r²SCAN run on Gd3Ni2 (No. 12) finished: magnetic moment = 4.61 μB per atom; vs experiment: net moment = 4.2 μB/atom (at 5 K, by magnetisation, on a polycrystal)
r2SCAN+rVV10 run on TaNbO2F6 (No. 5) finished: magnetic moment = 0.00 μB per atom
r2SCAN+rVV10 run on K2PbCl6 (Fm-3m) finished: magnetic moment = 0.00 μB per atom
r²SCAN run on ScZnGa (No. 187) finished: magnetic moment = 0.00 μB per atom
r²SCAN run on TiNbVMoC4 (P3m1) finished: magnetic moment = 0.03 μB per atom
r2SCAN+rVV10 run on RbOH·3H2O (No. 8) finished: magnetic moment = 0.00 μB per atom
HSEsol run on Li2BaSiSe4 (No. 121) finished: magnetic moment = 0.00 μB per atom
r2SCAN+U run on Ba2VO4 (I4/mmm) finished: magnetic moment = 0.00 μB per atom
HSE06+D3 run on BaPbI2Cl2 (P-4m2) finished: magnetic moment = 0.00 μB per atom
r²SCAN run on CsLi3Cl4 (Cmcm) finished: magnetic moment = 0.00 μB per atom
r²SCAN run on CeFeSi3 (No. 107) (remark: the magnetic order is undecided) finished: magnetic moment = 0.00 μB per atom
r²SCAN run on CdZnNCl (No. 25) finished: magnetic moment = 0.00 μB per atom
r²SCAN run on Pt2CuGa4 (P4/mmm) finished: magnetic moment = 0.00 μB per atom
r²SCAN run on CdPtF6 (No. 148) finished: magnetic moment = 0.00 μB per atom
HSEsol run on CsTaSe3 (No. 186) finished: magnetic moment = 0.00 μB per atom
rev-vdW-DF2 run on BeSiO2F2 (No. 113) finished: magnetic moment = 0.00 μB per atom
r²SCAN run on MgIr3 (No. 221) finished: magnetic moment = 0.00 μB per atom
r²SCAN run on Cr4BeGaSi2 (No. 140) finished: magnetic moment = 0.00 μB per atom
GGA-PBE run on cerium orthoniobate (No. 88) finished: magnetic moment = 0.17 μB per atom
r2SCAN+rVV10 run on magnesium diiodide (No. 227) finished: magnetic moment = 0.00 μB per atom
r2SCAN+U run on Ba3NiOs2O9 (No. 164) finished: magnetic moment = 0.00 μB per atom
r²SCAN run on YAlF6 (Imma) finished: magnetic moment = 0.00 μB per atom
r²SCAN run on LaTaOs4Ge3 (No. 107) finished: magnetic moment = 0.00 μB per atom
r²SCAN run on α-tin(II) tungstate finished: magnetic moment = 0.00 μB per atom
GGA-PBE run on trititanium aluminide (No. 139) finished: magnetic moment = 0.00 μB per atom
r2SCAN+rVV10 run on Cr2CF2 (No. 164) finished: magnetic moment = 0.00 μB per atom
HSEsol run on Ca2PdN2 (No. 36) finished: magnetic moment = 0.00 μB per atom
r2SCAN+rVV10 run on Cs2NaCo(CN)6 (Fm-3m) finished: magnetic moment = 0.00 μB per atom
r2SCAN+rVV10 run on PbBr3 (No. 221) finished: magnetic moment = 0.00 μB per atom
r²SCAN run on LiAgO2 (Imm2) finished: magnetic moment = 0.00 μB per atom
r²SCAN run on TiVO3 (R-3) finished: magnetic moment = 0.00 μB per atom
r²SCAN run on Na4CdP2 (R-3m) finished: magnetic moment = 0.00 μB per atom